MACE-MPA-0+D3(BJ) (machine-learned potential) predicts that ordered Hf₀.₅Zr₀.₅O₂ (P4̄m2, No. 115) (+3.6% biaxial strain in (001), no Poisson relaxation) has an energy relative to the unstrained cell of 50.04 meV/atom and a mean in-plane stress, positive in tension of 18.37 GPa.

LDA gives nickel a bulk modulus of 251 GPa. In experiments on it, the bulk modulus is 186 GPa.

PBE+D3(BJ) predicts that InAl2P2As (P3m1) (+3.38% shear strain between [1-100] and [11-20]) has a calculated band gap of 0.61 eV.

MACE-MPA-0+D3(BJ) (machine-learned potential) predicts that Li₂Mg₂CO (R3m, No. 160) has a volume of 10.9 Å³ per atom.

EAM (force field) gives CoFe (Imma, No. 74) (+1.6% biaxial strain parallel to (001)) an energy relative to the unstrained cell of 6.054 meV/atom and a mean in-plane stress, positive in tension of 5.129 GPa.

PBE+D3(BJ) gives ReSTe (P6̄m2, No. 187) (under an applied pressure of 6 GPa) (remark: doubtful) a largest spin moment on one atom of 0.420 μB.

PET-MAD-S 1.6 (machine-learned potential) gives AlB4As5 (R3m) (remark: without LO-TO splitting) a highest zone-center phonon of 673 cm⁻¹.

PBEsol predicts that BaLaCo₂O₆ (P4/mmm, No. 123) (-2% biaxial strain parallel to (001)) (remark: doubtful) has a largest spin moment on one atom of 1.682 μB.

PET-OMat-S (machine-learned potential) predicts that Tl₂Cu₂SnS₄ (Ibam, No. 72) (+2.4% biaxial strain parallel to (100)) has an energy relative to the unstrained cell of 2.407 meV/atom and a mean in-plane stress, positive in tension of 0.670 GPa.

r2SCAN gives MgCoO2 (Pmn21) (remark: not the ground state) an electron effective mass of 0.31 electron masses.

MACE-MPA-0 (machine-learned potential) gives CsRbOs4O12 (I-4m2) (remark: doubtful) a lowest optical phonon at the zone centre (negative if imaginary) of 33.85 cm⁻¹.

TPSS predicts that an ultrathin sheet of InNbN₂Br₂ has a calculated band gap of 1.32 eV.

PBE predicts that TaMnCoAl (F4̄3m, No. 216) has a Poisson's ratio (Hill average) of 0.256, a longitudinal speed of sound in a polycrystal of 6.067 km/s, a transverse speed of sound in a polycrystal of 3.473 km/s and an elastic Debye temperature of 487.4 K.

r2SCAN+rVV10 gives Ge₂C₃ (R3m, No. 160) (-2.25% biaxial strain parallel to (0001)) a lattice constant a of 2.808 Å, a lattice constant c of 46.68 Å, a density of 5.665 g/cm³, a mean distance to the nearest neighbour of 1.762 Å, a shortest distance from Ge to its first shell of neighbours of 1.842 Å and a longest distance from Ge to its first shell of neighbours of 2.500 Å.

PBE predicts that Ti₄CrFe₂Pt (R3m, No. 160) (using the Ti₄CrFe₂Ni cell parameters) has a mean distance to the nearest neighbour of 2.490 Å and a mean distance from the Pt site to its 14 nearest neighbours of 2.782 Å.

PBE0 predicts that GeZr₃O₈ (Pmmm, No. 47) (using the HfZr₃O₈ cell parameters) has a calculated smallest direct gap of 3.111 eV.

WC predicts that ordered W₀.₅Mo₀.₅O₃ (Pmm2, No. 25) has a formation energy of -2.08 eV per atom.

PBEsol predicts that In3AlP3As (P3m1) (on the lattice of Ga3AlP3As) has a mean distance to the nearest neighbour of 2.354 Å and a mean distance from the In site to its 4 nearest neighbours of 2.416 Å.

SCAN predicts that ordered PbGeS₁.₅Se₁.₅ (C2/m, No. 12) has a density of states within about 0.2 eV of the Fermi level of 0.372 states/eV per atom.

Tersoff (force field) gives GeSi3 (P-4m2) (-1.5% biaxial strain in the (001) plane) (remark: without LO-TO splitting) a highest zone-center phonon of 529 cm⁻¹. In the lab, Si0.75Ge0.25 (diamond-type random alloy, Fd-3m) shows a highest zone-centre phonon of 502 cm⁻¹ (film, 300 K, Raman scattering).

vdW-DF-C09 predicts that BiInSe2Te (R3m) has a hole mass (harmonic mean over directions) of 0.296 m_e.

MACE-MPA-0+D3(BJ) (machine-learned potential) predicts that In5PAs2Sb2 (Imm2) has a volume of 30.2 Å³ per atom.

MS2 gives hexagonal lithium iodide a calculated band gap of 5.21 eV. Measurements on LiI (P63mc) find an optical gap of 6.12 eV (film, exciton spectrum).

rigid-ion Morse (force field) predicts that B1 zinc oxide (-1% biaxial strain parallel to (001)) has an energy relative to the unstrained cell of 2.122 meV/atom and a mean in-plane stress, positive in tension of -3.862 GPa.